DFT results

At the r²SCAN+rVV10 level, ZnTe in F-43m shows a calculated electronic band gap of 1.83 eV. Measurements on it find a band gap of 2.26 eV (bulk).
According to G0W0@HSE06, CsTa3O6(SeO3)2 in No. 164 (r2SCAN-optimized structure) has a calculated electronic band gap of 5.13 eV.
According to HSE06, KInSe2 in No. 15 has a calculated electronic band gap of 2.50 eV. In experiments on KInSe2 (C2/c), the band gap is 2.71 eV (film, UV/visible spectroscopy).
At the HSE06 level, geversite (platinum diantimonide) (r2SCAN-optimized structure) shows a calculated electronic band gap of 0.00 eV. Experiment gives PtSb2 (Pa-3) a band gap of 0.11 eV (single crystal, thermal gap, resistivity).
According to r²SCAN0, BaV2O5(SeO3) in No. 62 has a calculated electronic band gap of 4.31 eV. Experiment gives BaV2O5(SeO3) (Pnma) a band gap of 2.13 eV (powder, UV-vis diffuse reflectance).
At the QSGW level, NaInSe2 in R-3m (on the r2SCAN structure) shows a calculated electronic band gap of 2.64 eV.
At the B3LYP level, wolframite InTaO4 in P2/c (on the r2SCAN structure) shows a calculated electronic band gap of 5.60 eV.
According to r²SCANh, Rb2CuCl4 (rubidium tetrachlorocuprate) in No. 64 has a calculated electronic band gap of 2.06 eV.